Computed values

hexagonal KAgTe (P6$_{3}$/mmc, hexagonal)
functional: DD-r²SCANH with spin-orbit coupling
calculated bandgap: 1.6 eV

Na-Sr-Zn-Bi compound Na2SrZnBi2 (R-3m, No. 166)
functional: HSE06 hybrid DFT
calculated bandgap: 0.6 eV

hexagonal LiSrGa (P-6m2, hexagonal)
functional: GGA-PBE
calculated bandgap: 0.0 eV

rhombohedral Sr$_{3}$UO$_{6}$ (R3, rhombohedral)
functional: HSE06 hybrid DFT
calculated bandgap: 4.2 eV

tetragonal La$_{2}$RuH$_{4}$ (I4/mmm, tetragonal)
functional: r2SCAN meta-GGA
calculated bandgap: 0.0 eV

orthorhombic Sr$_{7}$Ge$_{2}$Te$_{2}$S$_{7}$ (Pmn2$_{1}$, orthorhombic)
functional: HSE06 hybrid DFT
calculated bandgap: 1.1 eV

orthorhombic ordered K$_{0.75}$Na$_{0.25}$Ge (Cmcm, orthorhombic)
functional: HSE06 hybrid DFT
calculated bandgap: 1.3 eV

orthorhombic Ba$_{2}$SrBiN (Amm2, orthorhombic)
functional: HSE06 hybrid DFT
calculated bandgap: 0.3 eV

cubic CsCaBr$_{3}$
functional: HSE06 hybrid DFT
calculated bandgap: 5.7 eV

cotunnite-type SnCl$_{2}$
functional: HSE06 hybrid DFT
calculated bandgap: 3.7 eV
measured: band gap = 3.9 eV

tetragonal CuI
functional: HSE06 hybrid DFT
calculated bandgap: 2.9 eV
measured: CuI (F-43m): band gap = 3.0 eV (approximate)

monoclinic RbTlO (C2/m, monoclinic)
functional: DD-r²SCANH with spin-orbit coupling
calculated bandgap: 2.7 eV

PON (P1)
functional: r2SCAN meta-GGA
calculated bandgap: 5.4 eV

orthorhombic RbSnCl$_{2}$F (Cmcm, orthorhombic)
functional: r²SCAN+rVV10
calculated bandgap: 3.8 eV

cubic LaIrB (P2$_{1}$3, cubic)
functional: r2SCAN meta-GGA
calculated bandgap: 0.0 eV

orthorhombic CdSnAsP (I2$_{1}$2$_{1}$2$_{1}$, orthorhombic)
functional: G0W0 with spin-orbit coupling
calculated bandgap: 0.6 eV

Li2(BF4)(BH4) (I-42d)
functional: r2SCAN meta-GGA
calculated bandgap: 7.5 eV

CaZrNI3 (P21/c)
functional: r²SCAN+rVV10
calculated bandgap: 1.8 eV

CsC8 (P6/mmm)
functional: r2SCAN meta-GGA
calculated bandgap: 0.0 eV
measured: CsC8 (phase not stated): band gap = 0 eV (a metal, no gap)

monoclinic In$_{2}$(CN$_{2}$)$_{3}$ (C2/m, monoclinic)
functional: HSE06 hybrid DFT
calculated bandgap: 3.5 eV

monoclinic SnP$_{2}$S$_{6}$ (C2, monoclinic)
functional: HSE06 hybrid DFT
calculated bandgap: 2.5 eV
measured: SnP2S6 (layered rhombohedral R3): band gap = 2.3 eV (single crystal, UV-Vis-NIR transmission)

Na2H(OH) (P21/m)
functional: HSE06 hybrid DFT
calculated bandgap: 4.7 eV

cubic Sr$_{3}$AsN (Pm-3m, cubic)
functional: HSE06 hybrid DFT
calculated bandgap: 1.2 eV

trigonal Sn$_{2}$As (P-3m1, trigonal)
functional: r²SCAN+rVV10
calculated bandgap: 0.0 eV